Simulation summary

Task: estimate the rev-vdW-DF2 result for Zn4Te3Se (P-43m) (remark: doubtful: it includes the strain energy of another functional's geometry).
Answer: alloy formation enthalpy from the F-43m parent compounds ZnTe and ZnSe 18.41 meV atom⁻¹

Task: estimate the HSE06@PBE result for a B1 LiCl(1 1 0) slab (3.6 Å film).
Answer: ionization potential 8.03 eV

Task: estimate the DFT-LDA result for Ga_Sn (next to 4 Ge) in Sn₂SiGe₃ (P3m1) (1 in 8).
Answer: DOS within ~0.4 eV of EF 0.133 states/eV per atom

Q: What does r²SCAN give for Mn_Sn in ordered Sn₀.₅Ge₀.₅ (P3m1) (1 in 18) (remark: doubtful: the moment doesn't fit the electron count, so bands are partly filled on this k-mesh)?
A: The total spin moment per cell is 3.75 μ_B and the largest atomic spin magnetic moment is 3.861 μ_B.

Task: estimate the GGA-PBE result for a (0001)-oriented film of Ag (about 7 Å thick, with Au for the outermost Ag).
Answer: DOS within ~0.2 eV of EF 0.313 states/eV per atom

Q: What does GGA-PBE give for an ordered W₀.₈Mo₀.₂(1 1 0) slab (C2/m) (12.7 Å film)?
A: The average nearest-neighbour interatomic distance is 2.660 Å, the film thickness (nucleus to nucleus) is 11.54 Å and the shortest interatomic distance is 2.559 Å.

Task: estimate the PET-OMat-S (machine-learned potential) result for InAl4Sb5 (Imm2) (remark: without LO-TO splitting).
Answer: highest Γ-point phonon frequency 308 cm-1

Measurements on CuZr2 (I4/mmm) find a volume of 19.33 Å³/atom (diffraction).
Task: estimate the PET-OMat-S (machine-learned potential) result for CuZr2 (C2/m).
Answer: mean atomic volume 19.4 Å³/atom

Task: estimate the GGA-PBEsol result for a CoPtNi(1 0 0) slab (P4/nmm) (6.6 Å film) (remark: doubtful).
Answer: surface energy per unit area 2.48 J/m^2

Q: What does r²SCAN give for V_Ba⁰ in ordered Ba₀.₇₅Ca₀.₂₅ (P6₃/mmc) (24-atom cell)?
A: The DOS within ~0.4 eV of EF is 1.689 states/eV per atom.

Q: What does r2SCAN+rVV10 give for an Al₅N₃As₂(1 0 0) slab (I-4m2) (7.1 Å film)?
A: The ionization potential is 3.94 eV.

Q: What does GGA-PBEsol give for Te_Cl in beta-CsCl (1 in 16)?
A: The substitution energy E_sub is 3.78 eV.

Task: estimate the rev-vdW-DF2 result for a nanosheet of WMoS₂Se₂ (Pm) (1 layer).
Answer: cleaving energy 0.38 J/m^2

Q: What does MEAM (force field) give for Ni₃Al₄ (C2/m) (remark: doubtful: it relaxed to a cell whose proportions differ from the given one's by over 8%)?
A: The mean atomic volume is 14.0 Å³/atom.

Q: What does EAM (force field) give for an ordered W₀.₅Mo₀.₅(0 0 1) slab (Imma) (13.3 Å film)?
A: The surface energy per unit area is 2.40 J/m^2.

Task: estimate the PET-OMat-S (machine-learned potential) result for a Ta₂W₂CN₃(1 0 0) slab (Imm2) (4.4 Å film).
Answer: surface energy per unit area 2.63 J/m^2

Q: What does GGA-PBE give for a BaMgGe(1 0 0) slab (P4/nmm) (6.9 Å film)?
A: The DOS within ~0.2 eV of EF is 0.480 states/eV per atom.

Task: estimate the GGA-PBE result for V_Al⁰ (site 5 of 5) in Ti₂NbAl₅ (Pmm2) (under -3% of biaxial strain in the (100) plane ({100} on the underlying tetragonal axes), 32-atom cell, from the pure elements).
Answer: ΔEf 2.18 eV

Q: What does GGA-PBE give for In_Mo (site 2 of 2) in ordered W₀.₂₅Mo₀.₇₅Te₂ (P-6m2) (1 in 9)?
A: The theoretical E_gap (HOMO-LUMO) is 0.000 eV.

Q: What does r2SCAN+D3(BJ) give for a nanosheet of beta-GaS (3 layers)?
A: The conduction band minimum below the vacuum level is 3.93 eV.

Task: estimate the PET-OMat-S (machine-learned potential) result for InVC2 (P63mc).
Answer: formation energy 0.64 eV per atom

Task: estimate the GGA-PBE result for Hf substituting for Na in NaPd3O4 (Pm-3n) (1 in 4).
Answer: length of lattice vector a 5.766 Å, mean dopant-site bond length (CN = 8) 2.263 Å and relative variation of the volume per atom 2.028 %

Q: What does DFT-LDA give for the (100) surface of Cu2Sb-type MnAlGe (P4/nmm) (7.7 Å film)?
A: The DOS within ~0.2 eV of EF is 0.705 states/eV per atom, the spin polarization near EF is -18.30 % and the largest atomic spin magnetic moment is 2.475 μ_B.

Task: estimate the optB88-vdW result for a CuPt-type GaAs₀.₅Sb₀.₅(11-20) slab (6.4 Å film).
Answer: ionization potential 4.86 eV